Computed values

- W$_{3}$Se$_{5}$S, two-dimensional structure: HSE06 computed widest DOS gap near the Fermi level E$_{F}$ 2.288 eV, computed HOMO-LUMO energy gap ΔE$_{HL}$ 2.288 eV
- Hf2TiS6 in C2/m: HSE06 computed widest DOS gap near the Fermi level E$_{F}$ 1.292 eV, computed HOMO-LUMO energy gap ΔE$_{HL}$ 1.292 eV
- NaMgF3 in Pnma: PBEsol computed widest DOS gap near the Fermi level E$_{F}$ 6.863 eV, computed HOMO-LUMO energy gap ΔE$_{HL}$ 6.863 eV
- SiGe in #187, at a (0001) biaxial strain of +0.8%: r2SCAN computed widest DOS gap near the Fermi level E$_{F}$ 0.621 eV, computed HOMO-LUMO energy gap ΔE$_{HL}$ 0.621 eV; vs experimental value: Si0.5Ge0.5 (alloy, amorphous): optical gap = 1.43 eV (film, hydrogenated a-Si,Ge:H, about 50 at.% Ge, magnetron sputtered, Tauc plot)
- HfZrGe$_{2}$O$_{8}$ in #82, neutral vacancy on the O sublattice (site 1 of 2), calculated in a cell of 24 atoms: r2SCAN computed widest DOS gap near the Fermi level E$_{F}$ 3.187 eV, computed HOMO-LUMO energy gap ΔE$_{HL}$ 3.187 eV
- Mg$_{4}$TiSiO$_{8}$ in #156, F dopant on an O site (site 1 of 4), 12.5% F-doped: HSEsol computed widest DOS gap near the Fermi level E$_{F}$ 4.673 eV, computed HOMO-LUMO energy gap ΔE$_{HL}$ 0.611 eV, total spin magnetic moment of the cell 1 μ_B, largest on-site spin moment 0.873 μ_B
- Pb4SSeTe2 in Fmmm, Cl substituting for S, 25% Cl: LAK computed widest DOS gap near the Fermi level E$_{F}$ 0.756 eV, computed HOMO-LUMO energy gap ΔE$_{HL}$ 0.000 eV
- MgZnO$_{2}$ (magnesium zinc oxide) in #156, Cu dopant on a Zn site (site 2 of 2), sublattice concentration 1/8: r2SCAN computed widest DOS gap near the Fermi level E$_{F}$ 1.143 eV, computed HOMO-LUMO energy gap ΔE$_{HL}$ 0.000 eV; vs experimental value: MgZnO2 (alloy, P63mc): band gap = 4.5 eV (film)
- CdZnSe$_{2}$ (cadmium zinc selenide) in #160, +2% biaxial strain in the (0001) plane ({111} of the parent cubic lattice): r2SCAN computed widest DOS gap near the Fermi level E$_{F}$ 1.235 eV, computed HOMO-LUMO energy gap ΔE$_{HL}$ 1.235 eV; vs experimental value: unstrained CdZnSe2 (alloy, F-43m): band gap = 2.1 eV (experimental value quoted from Adachi's 2009 compilation)
- double perovskite Ba$_{2}$ScNbO$_{6}$, La dopant on a Sc site, sublattice concentration 1/4: r2SCAN computed widest DOS gap near the Fermi level E$_{F}$ 3.095 eV, computed HOMO-LUMO energy gap ΔE$_{HL}$ 3.095 eV
- HfSiO4 in F-43m, B substituting for Si, 1 in 4: PBE computed widest DOS gap near the Fermi level E$_{F}$ 5.357 eV, computed HOMO-LUMO energy gap ΔE$_{HL}$ 0.000 eV; vs experimental value: undoped HfSiO4 (amorphous): band gap = 6.0 eV
- WMo$_{3}$Te$_{8}$ (tungsten molybdenum telluride) in #187, vanadium dopant on a Mo site (site 2 of 2), sublattice concentration 1/9: rev-vdW-DF2 (remark: doubtful: the moment doesn't fit the electron count, so bands are partly filled on this k-mesh) computed widest DOS gap near the Fermi level E$_{F}$ 0.477 eV, computed HOMO-LUMO energy gap ΔE$_{HL}$ 0.000 eV